LuGaAl2O6 (space group R3) was studied in revPBE, where its formation energy equals -2.6 eV/atom. clinopyroxene MgGeO3 (space group C2/c) was studied in PBEsol+D3(BJ), where its volume equals 11 Å³/atom. In the lab, it shows a volume of 10.88 Å³/atom (293 K, diffraction). SnSi4C5 (space group P3m1) (+3% uniaxial strain along [11-20]) was studied in PBE+D3(BJ), where its mean electron effective mass equals 0.43 m_e. Mg2SnTiO6 (space group Pmm2) was studied in DFT-r2SCAN, where its volume equals 13 Å³/atom. MgFeTi2O6 (space group P1) was studied in PBE+U, where its volume equals 11 Å³/atom. ScCu2InO4 (space group C2/m) was studied in DFT-PBEsol, where its bulk modulus equals 140 GPa. RhCuAl4 (space group I422) (+1.2% axial strain in the [001] direction) was studied in PET-OMAD-S (machine-learned potential), where its energy relative to the unstrained cell equals 0.890 meV/atom and its uniaxial stress, positive in tension equals 1.523 GPa. MgCdZn2Se4 (space group Pm) was studied in DFT-PBEsol (remark: without LO-TO splitting), where its highest zone-center phonon frequency equals 296 cm-1. Within r2SCAN+rVV10, MgMnSe2 (space group P-4m2) is found to have a largest spin moment on one atom of 4.256 μB. delafossite CuInO2 (space group R-3m) was studied in MACE-MPA-0+D3(BJ) (machine-learned potential), where its shear modulus (Hill average) equals 29.91 GPa, its Young's modulus (Hill average) equals 82.53 GPa, its elastic constant C11 equals 151.4 GPa, its elastic constant C12 equals 68.50 GPa, its elastic constant C13 equals 87.40 GPa and its elastic constant C33 equals 295.8 GPa. TaWS3Te (space group P3m1) was studied in rev-vdW-DF2, where its volume equals 20 Å³/atom. manganese metatitanate (space group R3c) (under biaxial strain of -2.25% in the (0001) plane) was studied in rigid-ion Morse (force field), where its volume equals 10 Å³/atom. As measured, unstrained MnTiO3 (R-3) has a volume of 10.89 Å³/atom (diffraction). Within DFT-PBEsol, La3ScO6 (space group Cm) is found to have a hole mass (harmonic mean over directions) of 1.918 m_e. SrNi2P3 (space group P2_1/c) was studied in DFT-PBE, where its formation energy equals -0.7 eV/atom. Within EAM (force field), Ni2Cu3Al2 (space group R3m) (under biaxial strain of -2% in the (0001) plane) (remark: doubtful: it relaxed to a cell whose proportions differ from the given one's by over 8%) is found to have an energy relative to the unstrained cell of 5.038 meV/atom and a mean in-plane stress, positive in tension of -3.330 GPa. Within DFT-HSE06, In6WO12 (space group R-3) is found to have a theoretical band gap of 3.8 eV. Within DFT-PBEsol, Co2Pt3Si10 (space group I4/mmm) (-1.2% biaxial strain in the (001) plane) is found to have a volume of 14 Å³/atom. Within PET-OMat-S (machine-learned potential), Ti3Mo2N5 (space group R-3m) is found to have a bulk modulus of 294 GPa. Within PBE+D3(BJ), copper tungsten sulfide (space group P-42m) (under biaxial strain of +3% in the (001) plane, other dimensions fixed) (remark: without LO-TO splitting) is found to have a highest zone-center phonon frequency of 447 cm-1. Within PET-OMAD-S (machine-learned potential), NbTiN (space group Pmn21) (remark: without LO-TO splitting) is found to have a highest zone-center phonon frequency of 575 cm-1. HfZrSi2O8 (space group Amm2) was studied in DFT (LDA), where its theoretical smallest direct gap equals 3.070 eV. Within revTPSS, Pb2ZrRuO6 (space group P4mm) (7.5 GPa) is found to have a net magnetic moment of 0.2 μB/atom. Within AM05, Si8CGe7 (space group C2) (+1.5% biaxial strain in the (001) plane) (remark: doubtful: the gap is so narrow that the bands may be inverted) is found to have a mean electron effective mass of 0.29 m_e. Within DFT-PBEsol, W2Mo2BP (space group P2_1) is found to have a volume of 14 Å³/atom.